First-principles data

Co7W [Fm-3m] by DFT (LDA) => lowest optical phonon at the zone centre (negative if imaginary) 100.5 cm⁻¹
Al2Co2NiTi [Amm2] by EAM (force field) (remark: without LO-TO splitting) => top optical phonon 317 cm-1
C18H4Cl4As4S4 [P-1] by HSE06+D3(BJ) => mean electron mass 2.84 m_e
Ca2Cu3Ga [R-3m] by DFT-PBEsol => bulk modulus 71 GPa
Fe3Co4Ga2 [P-3m1] by hybrid DFT (HSE06) => energy of formation -0.34 eV/atom
Ge2Hf [P6/mmm] by DFT-PBEsol => volume 18.4 Å³/atom; vs experiment: Ge2Hf (Cmcm): volume = 18.03 Å³/atom (diffraction)
O9Pb3RuTiZr [Amm2] by DFT (r2SCAN) => longest distance from Zr to its first shell of neighbours 2.190 Å
InS6Y3 [Cmc21], -2.25% [100] uniaxial strain, lateral dimensions fixed by DFT-PBEsol => energy relative to the unstrained cell 5.186 meV/atom, uniaxial stress, positive in tension -3.196 GPa
Al2FeSc6 [P-62m] by DFT-PBEsol => volume 20.2 Å³/atom
YAuSnS3 [Cmcm] by PET-MAD-S 1.6+D3(BJ) (machine-learned potential) => bulk modulus 52 GPa
CuAu-I ordered As2GaIn by hybrid DFT (HSE06) => onset of strong absorption (10 per μm) 2.135 eV, reflectance at 589 nm 35.56 %, refractive index at 589 nm 3.901, extinction coefficient at 589 nm 0.439, refractive index at 193 nm 1.695, extinction coefficient at 193 nm 2.799
Hf2Mn3Nb [R-3m] by optB86b-vdW => density of states within about 0.2 eV of the Fermi level 0.945 states/eV per atom, spin polarisation near the Fermi level 29.65 %, largest spin moment on one atom 0.905 μB